DFT results

| crystal | space group | case | method | remark | result | measured |
|---|---|---|---|---|---|---|
| Ca3HfCAs2 | P-6m2 | - | MACE-MPA-0 (machine-learned potential) | - | elastic stiffness c11 -176.4 GPa; elastic stiffness c12 277.8 GPa; elastic stiffness c13 49.32 GPa; elastic stiffness c33 60.19 GPa; elastic stiffness c44 21.27 GPa | - |
| Li2CdSrH6 | No. 123 | - | PET-OMat-S (machine-learned potential) | doubtful: the cell is unstable against strain in DFT | elastic stiffness c11 80.23 GPa; elastic stiffness c12 33.47 GPa; elastic stiffness c13 17.14 GPa; elastic stiffness c33 98.75 GPa; elastic stiffness c44 -8.82 GPa | - |
| La2Au4AgGa | No. 166 | - | MACE-MPA-0 (machine-learned potential) | - | elastic stiffness c11 68.92 GPa; elastic stiffness c12 70.22 GPa; elastic stiffness c13 54.78 GPa; elastic stiffness c33 102.7 GPa; elastic stiffness c44 0.44 GPa | - |
| platinum | - | - | GFN1-xTB (tight binding) | - | elastic stiffness c11 197.9 GPa; elastic stiffness c12 190.9 GPa; elastic stiffness c44 -22.97 GPa | C11 = 358 GPa (extrapolated to 0 K), C12 = 250.7 GPa (single crystal, 300 K), C44 = 76.5 GPa (fcc) |
| B1 zirconium nitride | - | - | DFT-PBEsol | doubtful | elastic stiffness c11 589.3 GPa; polycrystalline Poisson's ratio ν (Hill average) 0.253; polycrystalline longitudinal sound velocity 8.079 km/s | C11 = 471 GPa (rock salt), Poisson's ratio = 0.25 |
| LiCo6Bi4 | No. 187 | - | MACE-MPA-0 (machine-learned potential) | - | elastic stiffness c11 113.7 GPa; elastic stiffness c12 118.6 GPa; elastic stiffness c13 65.64 GPa; elastic stiffness c33 96.96 GPa; elastic stiffness c44 20.94 GPa | - |
| Pt2MnGa | No. 225 | at the lattice parameters of Co2MnGa | PET-OMat-S (machine-learned potential) | - | elastic stiffness c11 418.3 GPa; elastic stiffness c12 660.5 GPa; elastic stiffness c44 241.4 GPa | - |
| ordered Hf0.25Zr0.5Ti0.25Se2 | No. 111 | - | MACE-MPA-0 (machine-learned potential) | - | elastic stiffness c11 128.8 GPa; elastic stiffness c12 56.43 GPa; elastic stiffness c13 57.27 GPa; elastic stiffness c33 124.2 GPa; elastic stiffness c44 -46.69 GPa | - |
| K2CoNiO4 | P-3m1 | - | SevenNet-0 (machine-learned potential) | - | elastic stiffness c11 59.17 GPa; elastic stiffness c12 160.1 GPa; elastic stiffness c13 49.21 GPa; elastic stiffness c33 194.5 GPa; elastic stiffness c44 23.06 GPa | - |
| AuCu7In4 | No. 164 | - | PET-OMat-S (machine-learned potential) | - | elastic stiffness c11 140.7 GPa; elastic stiffness c12 95.05 GPa; elastic stiffness c13 74.40 GPa; elastic stiffness c33 127.6 GPa; elastic stiffness c44 2.01 GPa | - |
| CaCdO2 | No. 123 | - | CHGNet 0.3.0 (machine-learned potential) | - | elastic stiffness c11 252.5 GPa; elastic stiffness c12 167.3 GPa; elastic stiffness c13 14.35 GPa; elastic stiffness c33 132.2 GPa; elastic stiffness c44 -4.40 GPa | - |
| Mg3As2 | P-3m1 | on the lattice of Mg3Sb2 | DFT-PBEsol | - | elastic stiffness c11 48.06 GPa; elastic stiffness c12 14.65 GPa; elastic stiffness c13 3.10 GPa; elastic stiffness c33 45.70 GPa; elastic stiffness c44 0.21 GPa | - |